Computed values

Compound & Symmetry & Case & Theory & Remark & Result & expt. \\
\hline
YGa5Al & P4/mmm & Ca substituting for Y, 25% Ca & DFT (LDA) & - & DOS within ~0.4 eV of EF 0.369 states/eV per atom & - \\
(100) SiTaZr surface & P4/nmm & 7.6 Å film & DFT (LDA) & - & DOS within ~0.2 eV of EF 1.012 states/eV per atom & - \\
(110) Cu2NiPd3 surface & P4/mmm & 8.3 Å film & DFT-PBEsol & - & E_vac − EF 5.1 eV & - \\
ScNbCo2Sb2 & Pmn21 & (100) surface, 10.5 Å film & r2SCAN+rVV10 & - & ionization potential 4.2 eV & - \\
clinopyroxene GeMnO3 & - & - & HISS & not the ground state & maximum atom-resolved spin moment 4.463 Bohr magnetons & ordered moment 4.29 μB (for Mn, 4 K, neutron powder diffraction) \\
(11-20) CrInO2 surface & R-3m & 9.0 Å film & DFT-r2SCAN & - & maximum atom-resolved spin moment 2.578 Bohr magnetons & - \\
(001) CoCrP2 surface & P21/m & 11.6 Å film & PBEsol+DMFT & - & maximum PM-phase persistent d-shell moment 0.740 Bohr magnetons; largest instantaneous d-electron local moment 2.078 Bohr magnetons; m*/m_band 1.498 & - \\
MgP4 & P21/c & Sn substituting for P (4-fold site), 1 in 32 & DFT-PBEsol & - & net μ_spin per cell 0.926 Bohr magnetons; maximum atom-resolved spin moment 0.150 Bohr magnetons & - \\
(11-20) CuNiSb2 surface & P-3m1 & 14.2 Å film & DFT (LDA) & - & surface formation energy 1.0 J/m² & - \\
Al2In3P3Sb2 & Cm & Si_{P} defect (site 3 of 3), 1 in 9 & r2SCAN+D3(BJ)+SOC & doubtful: it includes the strain energy of another functional's geometry & substitution energy E_sub 1.8 eV & - \\
Cr2ILiO6 & R3 & - & DFT-PBEsol & doubtful & maximum atom-resolved spin moment 2.745 Bohr magnetons & - \\
CoCu2Al4 & - & (100) film, about 12 Å thick (on the ordered crystal's own axes), with In for the outermost Al & DFT-PBEsol & - & mean NN distance 2.541 Å; z_max − z_min of the atomic positions 12.10 Å; distance from a substituted site to the nearest host atom in the film 2.625 Å & - \\
Cu9In2Ti & C2/m & - & r2SCAN+rVV10 & - & DOS within ~0.4 eV of EF 0.501 states/eV per atom & - \\
CoMo2Ta6W3 & Immm & - & DFT-PBEsol & - & longitudinal acoustic velocity (polycrystalline average) 4.909 km/s; speed of sound (shear waves, polycrystal) 2.540 km/s; ΘD (elastic) 335.6 K & - \\
Fe7Ni2 & - & slab cut parallel to the (0001) plane, about 7 Å thick ({111} on the underlying cubic axes) & DFT (LDA) & - & calculated band gap 0.0 eV & - \\
In2Pt2Sr & P21/m & La_{Sr} defect, 25% La & DFT-PBEsol & - & DOS within ~0.4 eV of EF 0.488 states/eV per atom & - \\